Measurements on unstrained CsCdBr3 (P63mc) find a volume of 34.87 Å³/atom (293 K, diffraction). CsCdBr3 (space group P63/mmc) (-0.5% uniaxial strain along [0001]) was studied in PET-OMAD-S (machine-learned potential), where its average volume per atom equals 33.6 Å^3/atom.
InGa3O6 (space group Cm) (at 6 GPa) was studied in DFT-PBEsol, where its maximum first-shell In–neighbour separation r_max equals 2.358 Å and its ΔV/V equals -9.427 %.
YCo4C4 (space group P42/nmc, tetragonal) was studied in DFT-PBE, where its lattice parameter a equals 4.826 Å and its cell length c equals 7.093 Å.
ordered Sr0.5Ca0.5VO3 (space group Cmcm, orthorhombic) was studied in DFT-r2SCAN, where its max. atomic spin moment ms equals 1.060 Bohr magnetons.
Within EAM (force field), FePtNi3 (space group I4mm) (-1% biaxial strain in the (001) plane) is found to have an average volume per atom of 11.6 Å^3/atom.
Within MACE-MPA-0 (machine-learned potential), Fe6PtPd5 (space group P4/mmm) is found to have a minimum optical phonon frequency ω_min at the Γ point (imaginary modes negative) of 41.50 cm^-1.
Within DFT-r2SCAN, Pd2CuAl (space group P-6m2, hexagonal) (external pressure of 4 GPa) is found to have a calculated band gap of 0.00 eV.
Experiment gives LaH2 (Fm-3m) a volume of 15.17 Å³/atom (diffraction). cubic lanthanum dihydride (starting from the I4/mmm structure) was studied in PBE+D4, where its average volume per atom equals 14.5 Å^3/atom.